When AlN (space group F-43m) is calculated with DFT (PBEsol), the volume is 10.5 Å³/atom. In experiments on AlN (P63mc), the volume is 10.43 Å³/atom (diffraction).